vdW-DF2 predicts that the (11-20) facet of F3Na in R-3m (3.7 Å film) has a calculated band gap Eg of 1.89 eV.
DD-RSH-CAM gives Y4Cu4O4SeS3 in I4mm a calculated band gap Eg of 3.23 eV.
HISS gives Ba2CuO6U in I4/m a calculated band gap Eg of 4.03 eV.
HSE06 gives the (101) facet of Cu2PdSc2 in I4/mmm (9.6 Å film) a calculated band gap Eg of 0.00 eV.
HSE06 predicts that the (010) facet of Br2ClInSr in P2_1/m (11.8 Å film) has a calculated band gap Eg of 4.17 eV.
HSE06 predicts that the (100) facet of BaPd2Sr2 in Cmc2_1 (6.7 Å film) has a calculated band gap Eg of 0.00 eV.
PBEsol predicts that a (010) film of Ga2PtY2 (about 8 Å thick (on the ordered crystal's own axes), with Pb for the outermost Ga) has a calculated band gap Eg of 0.00 eV.
r2SCAN predicts that InMgZn in P-6m2 has a calculated band gap Eg of 0.00 eV.
r2SCAN+SOC gives the (0001) facet of Ag3AlZn3 in P6_3/m (11.1 Å film) a calculated band gap Eg of 0.00 eV.
r2SCAN gives the (100) facet of Ni2Sb2Sr in P4/nmm (4.5 Å film) a calculated band gap Eg of 0.00 eV.
PBEsol gives Ta7NbN6 in C2/m a calculated band gap Eg of 0.00 eV.
TASK predicts that the (100) facet of Au6CrPd2 in C2/m (11.5 Å film) (remark: not the ground state) has a calculated band gap Eg of 0.00 eV.
r2SCAN+SOC predicts that Ge2HfTi2 in P4/mbm has a calculated band gap Eg of 0.00 eV.
HSE06 predicts that As2BaPt2 in I4/mmm has a calculated band gap Eg of 0.00 eV.
LDA gives the (100) facet of HI2K in I4/mcm (7.9 Å film) a calculated band gap Eg of 4.59 eV.
HSE06 predicts that TiNi in P4/nmm has a calculated band gap Eg of 0.00 eV. In the lab, TiNi (austenite, Pm-3m) shows a band gap of 0 eV (metallic, no gap).
HSE12s predicts that MoReS2Te2 in Cm has a calculated band gap Eg of 0.00 eV.
HSE06 predicts that the (010) facet of Cd2MgTe3 in Cc (6.9 Å film) has a calculated band gap Eg of 2.57 eV.
HSE06 predicts that the (010) surface of Sr2PtI in P21/m (8.9 Å film) has a calculated band gap Eg of 0.00 eV.
r2SCAN predicts that GaPd2Sr in Pmmn has a calculated band gap Eg of 0.00 eV.
HSEsol predicts that the (010) facet of dinickel silicide (Ni2Si) in Pmmn (3.8 Å film) has a calculated band gap Eg of 0.00 eV. In the lab, bulk Ni2Si (Pnma) shows a band gap of 0 eV (metallic, no gap).
HSE06 gives the (010) surface of Sr2N2Cl in C2/c (6.1 Å film) a calculated band gap Eg of 0.00 eV.
optB86b-vdW predicts that a (10-10) film of HfNbCSn (about 8 Å thick) has a calculated band gap Eg of 0.00 eV.
HSE06+D3 predicts that MoSSe in R3m has a calculated band gap Eg of 1.34 eV. Measurements on MoSSe (P3m1) find a band gap of 1.96 eV (film, 1 layer, 13 K, scanning tunnelling spectroscopy).
r2SCAN gives the (10-11) facet of Ca3Sn in P6_3/m (12.4 Å film) a calculated band gap Eg of 0.00 eV.
PBEsol gives BGaN2 in P3m1 a calculated band gap Eg of 3.32 eV.
vdW-DF3-opt2 gives a sheet of Cl2O4Sr in Ccce (2 layers) a calculated band gap Eg of 2.74 eV.
HSE06 predicts that a (110) film of AgAuGaSc (about 9 Å thick, with Li for the outermost Ag) has a calculated band gap Eg of 0.00 eV.
B1WC gives GeOSr3 in Imma a calculated band gap Eg of 0.73 eV.
HISS gives the (100) facet of Cu3O5Sr2 in Cmmm (3.9 Å film) a calculated band gap Eg of 0.00 eV.
HSE06 gives Al3As3GaP in Cm a calculated band gap Eg of 2.03 eV.
HSE06 predicts that the (111) facet of Mg6NSi2 in Fm-3m (4.9 Å film) has a calculated band gap Eg of 0.00 eV.